Calculated properties

Calculations on γ-CuCl with r²SCAN0 yield a static dielectric constant ε0 of 5.9. In experiments on it, the static permittivity is 7.5 (cubic -43m, single crystal).

Calculations on Ca2CuO3 (Immm) with optB88-vdW yield a longitudinal sound speed of 6.99 km s⁻¹, a transverse sound velocity vt of 3.95 km s⁻¹ and a θD of 551 K. In experiments on Ca2CuO3 (Immm), the Debye temperature is 521 K (single crystal, calorimetric, heat capacity).

With r²SCAN, we obtain for SrMg₃SiN₄ (#88) an enthalpy of formation of -1.18 eV/atom.

With GGA-PBEsol, we obtain for D019 YAl3 (P63/mmc) a volume of 19.2 Å^3/atom.

With r²SCAN+D3, we obtain for Ba₆BiB₃S₁₂ (#14) a volume of 25.4 Å^3/atom. Measurements on it find a volume of 25.68 Å³/atom (293 K, diffraction).

Calculations on Zr₂InC MAX phase with PBE0 yield a volume of 18.2 Å^3/atom.

Calculations on B20 MnSi (P213) with vdW-DF2 yield a magnetic moment per atom of 0.49 μB/atom. As measured, MnSi (P213) has a saturation moment per atom of 0.2 μB (cubic B20, single crystal, SQUID magnetometry).

With r²SCAN+U+rVV10, we obtain for CdCl2-type CoCl₂ a spin moment of cobalt of 2.67 Bohr magnetons. In the lab, CoCl2 (R-3m) shows an ordered moment of 3.1 μB (rhombohedral, for Co, neutron diffraction).

Calculations on witherite (BaCO3) (Pnma) with PBE+D3 yield an enthalpy of formation of -2.35 eV/atom. Experimentally, BaCO3 (Pnma) has a formation enthalpy of -1219 kJ/mol (witherite, 298 K).

Calculations on Ba2ZnV2O8 (P21/c) with HSEsol yield a volume of 14.8 Å^3/atom. In experiments on Ba2ZnV2O8 (P21/c), the volume is 15.12 Å³/atom (diffraction).

With vdW-DF-cx, we obtain for antiferroelectric KCN an enthalpy of formation of -0.32 eV/atom. In experiments on KCN (Fm-3m), the formation enthalpy is -113 kJ/mol (298 K).

Calculations on Y3Ga5O12 (Ia-3d) with rev-vdW-DF2 yield a longitudinal sound speed of 6.92 km s⁻¹, a transverse sound velocity vt of 3.82 km s⁻¹ and a θD of 557 K. Experiment gives it a Debye temperature of 584.5 K (garnet).